First-principles data

Task: estimate the GGA-PBEsol result for w-BN (space group P63mc).
Answer: atomic volume 5.9 Å3/atom
Measurements on BN (F-43m) find a volume of 5.91 Å³/atom (diffraction).

Q: What does GGA-PBEsol give for tetragonal PbTiO3 (space group P4mm) (-1.6% uniaxial strain along [110])?
A: The atomic volume is 12.8 Å3/atom.
In experiments on unstrained PbTiO3 (P4mm), the volume is 12.62 Å³/atom (298 K, diffraction).

Task: estimate the MACE-MPA-0 (machine-learned potential) result for Ba2TiRuO6 (space group P4/mmm).
Answer: heat of formation -2.56 eV atom⁻¹

Task: estimate the HSE06@PBE result for monoclinic InGa₃O₆ (space group Cm) ((010) in-plane biaxial strain of +0.5%).
Answer: calculated lowest direct bandgap 3.437 eV
Measurements on In0.5Ga1.5O3 (alloy, monoclinic beta-Ga2O3 type (dominant), C2/m) find a band gap of 4.55 eV (film).

Q: What does GFN1-xTB (tight binding) give for rhombohedral Al₇P₃As₂Sb₂ (space group R3m) ((0001) in-plane biaxial strain of -4.5%)?
A: The atomic volume is 21.1 Å3/atom.

Q: What does vdW-DF-C09 give for rhombohedral MgZnSn₂O₆ (space group R3) (same cell size and shape as CdZnSn₂O₆)?
A: The calculated lowest direct bandgap is 1.764 eV.

Task: estimate the SCAN result for tetragonal Al₄AsSb₃ (space group I4̄2m) ((001) in-plane biaxial strain of -1.2%).
Answer: hole effective mass (harmonic mean over directions) 0.205 m_e, energy relative to the unstrained structure 2.440 meV atom⁻¹ and mean in-plane stress (negative in compression) -1.177 GPa

Task: estimate the PET-OMAD-S (machine-learned potential) result for tetragonal tungsten(VI) sulfide (space group P4/nmm) (remark: doubtful: it relaxed to a cell whose proportions differ from the given one's by over 8%).
Answer: atomic volume 28.5 Å3/atom

Task: estimate the GFN1-xTB (tight binding) result for cubic indium mononitride (space group F4̄3m).
Answer: atomic volume 17.4 Å3/atom
When InN (P63mc) is measured, the volume is 15.39 Å³/atom (diffraction).

Task: estimate the GGA-PBE result for TiSiC2 (space group P3m1) (P3m1 order with 25% unlike pairs).
Answer: calculated energy band gap 0.96 eV

Q: What does GGA-PBEsol give for tetragonal Cd₅S₂Se₂Te (space group I4̄m2) ((100) in-plane biaxial strain of -0.75%)?
A: The energy relative to the unstrained structure is 0.948 meV atom⁻¹ and the mean in-plane stress (negative in compression) is -0.590 GPa.

Task: estimate the MACE-MPA-0 (machine-learned potential) result for rhombohedral TaCu₅ (space group R3̄c).
Answer: lowest Γ-point phonon frequency excluding acoustic modes (imaginary reported as negative) 47.27 cm⁻¹

Task: estimate the GGA-PBE result for 3R-silver indium oxide ((101̄0) in-plane biaxial strain of -3.6%).
Answer: calculated lowest direct bandgap 1.337 eV
As measured, unstrained AgInO2 (3-layer polytype, R-3m) has a smallest direct gap of 3.0 eV (powder, diffuse reflectance).

Task: estimate the DFT-LDA result for reidite (ZrSiO4) (space group I41/a) (remark: doubtful).
Answer: hole effective mass (harmonic mean over directions) 1.496 m_e

Task: estimate the DFT-LDA result for a sheet of Sb2SeTe2 (+2% uniaxial strain along a shortest lattice vector).
Answer: calculated lowest direct bandgap 0.828 eV

Task: estimate the rigid-ion Morse (force field) result for MgZnO2 (space group P4/mmm) (-1.5% uniaxial strain along [100]).
Answer: atomic volume 9.2 Å3/atom

Q: What does GGA-PBEsol give for tetragonal Sc₂ZnSi (space group P4/mmm) (P = 1.5 GPa)?
A: The near-Fermi-level density of states (DOS, window half-width ≈ 0.2 eV) is 0.665 states/eV per atom and the avg. Fermi velocity v_F is 2.944 10⁵ m/s.

Task: estimate the PET-OMat-S (machine-learned potential) result for AuCuSn2 (space group Imm2).
Answer: lowest Γ-point phonon frequency excluding acoustic modes (imaginary reported as negative) 39.67 cm⁻¹

Task: estimate the LAK result for monoclinic HfSnSi₂O₈ (space group P2) (remark: doubtful).
Answer: hole effective mass (harmonic mean over directions) 2.504 m_e

Q: What does GGA-PBEsol give for L10 CuNi?
A: The atomic volume is 10.8 Å3/atom.

Q: What does GGA-PBE give for an ultrathin sheet of MgCdCl₄ (remark: without LO-TO splitting)?
A: The highest optical phonon frequency at Γ is 315 cm⁻¹.

Task: estimate the GGA-PBEsol result for orthorhombic Be₃CuO₄ (space group Amm2).
Answer: net magnetic moment μ 0.12 μB/atom

Q: What does PBE+D3(BJ) give for trigonal MoReSn₂S₈ (space group P3m1) ((0001) in-plane biaxial strain of +1.5%)?
A: The atomic volume is 20.1 Å3/atom.

Task: estimate the GGA-PBE result for monoclinic PtP₂SnSe₆ (space group C2) (uniaxially strained by +1% along [001], zero transverse strain).
Answer: hole effective mass (harmonic mean over directions) 2.081 m_e

Task: estimate the PET-OMat-S (machine-learned potential) result for rhombohedral TiCuAl₂ (space group R3m) (remark: without LO-TO splitting).
Answer: highest optical phonon frequency at Γ 334 cm⁻¹

Q: What does GGA-PBEsol give for rhombohedral Cd₂SeTe (space group R3m) ((0001) in-plane biaxial strain of -1.5%)?
A: The length of lattice vector a is 4.384 Å, the c-axis length is 22.08 Å, the mass per unit volume is 5.847 g cm⁻³, the average nearest-neighbour interatomic distance is 2.669 Å, the shortest Te nearest-neighbour distance is 2.761 Å and the longest Te bond length in the first coordination shell is 2.804 Å.

Task: estimate the GGA-PBEsol result for wurtzite cadmium monosulfide.
Answer: calculated lowest direct bandgap 1.086 eV
Experimentally, it has a band gap of 2.42 eV (hexagonal).

Task: estimate the r2SCAN+rVV10 result for Ge2ZrTiO6 (space group I4mm).
Answer: lowest Γ-point phonon frequency excluding acoustic modes (imaginary reported as negative) -222.7 cm⁻¹

Q: What does PBE+D3(BJ) give for trigonal tellurium (uniaxially strained by +1.5% along [112̄0], zero transverse strain)?
A: The average nearest-neighbour interatomic distance is 2.932 Å, the shortest Te nearest-neighbour distance is 2.932 Å and the longest Te bond length in the first coordination shell is 2.936 Å.

Task: estimate the GGA-PBEsol result for rhombohedral rubidium germanium triiodide (space group R3m).
Answer: CBM effective mass 0.14 m_e

Task: estimate the GGA-PBE result for 6H-SiC (space group P63mc).
Answer: hole effective mass (harmonic mean over directions) 0.620 m_e
Experimentally, SiC (P63mc) has a hole mass of 1 m_e (6H).

Q: What does r²SCAN give for an ultrathin sheet of niobium(IV) sulfide?
A: The average nearest-neighbour interatomic distance is 2.478 Å, the separation of the outermost nuclei along the surface normal is 3.100 Å, the length of lattice vector a is 3.349 Å and the average distance from the S site to its 3 nearest neighbors is 2.478 Å.